KSbO3 (Fd-3m, cubic) | r2SCAN | calculated least direct gap 2.41 eV
CmCr2Si2C (P4/mmm, tetragonal) | r2SCAN | density 8.20 g/cm³ | energy above competing phases 4 meV/atom | cohesive energy 5.02 eV/atom | states at Fermi level 0.32 per eV per atom
LiScO2 (I41/amd) | r2SCAN | density 3.44 g/cm³ | energy above competing phases -67 meV/atom | cohesive energy 6.07 eV/atom
LiBa3RuNb4O15 (Pmc2_1, orthorhombic), (011) surface plane | r2SCAN | surface energy 1.04 J/m²
Li2RuTaO6 (Pc, monoclinic), bands: r2scan, kelvin: 600 | r2SCAN+DMFT on the frontier bands at 600 K | instantaneous local moment along one axis by DMFT on the frontier bands 2.92 μB
W3S7 (P1, triclinic) | r2SCAN+rVV10 | volume 19.4 Å³ per atom
CaTi2Te5 (Cm, monoclinic) | r2SCAN | density 5.43 g/cm³ | energy above competing phases 42 meV/atom | cohesive energy 3.91 eV/atom | states at Fermi level 0.25 per eV per atom
TiPd2Cu (P4/mmm, tetragonal), double counting: fixed, bands: pbesol, kelvin: 600 | PBEsol+DMFT at 600 K with a fixed double counting | magnetic ions' share of the states at the poorer edge of the gap by DMFT, taken as 0 if there is no gap or a wide band sets it 0.00 %
Bi (R-3c, rhombohedral) | PBEsol | volume 31.2 Å³ per atom [experiment: Bi (R-3m): volume = 35.07 Å³/atom (78 K, diffraction)]
CuAg2P (P63cm) | r2SCAN+rVV10 | volume 15.7 Å³ per atom
AgTaO3 (R-3c, rhombohedral) | the RPA on formation and cohesion (on r2SCAN's orbitals) | formation energy by the RPA -2.20 eV per atom | cohesive energy by the RPA 5.83 eV per atom
Mn2WO7 (P2_1/c, monoclinic) | r2SCAN+U+rVV10 | formation energy -1.94 eV per atom
Lu2VO5 (I-4, tetragonal) | r2SCAN+U | volume 12.1 Å³ per atom
Fe4Ni3PtSi16 (P4/mmm, tetragonal) | r2SCAN | density 5.52 g/cm³ | cohesive energy 5.00 eV/atom | states at Fermi level 0.326 per eV per atom
RuSi3 (P2_1, monoclinic) | r2SCAN | net magnetic moment 0.00 μB per atom
SrI2 (Pbca, orthorhombic), (110) surface plane | r2SCAN+rVV10 | surface energy 0.31 J/m²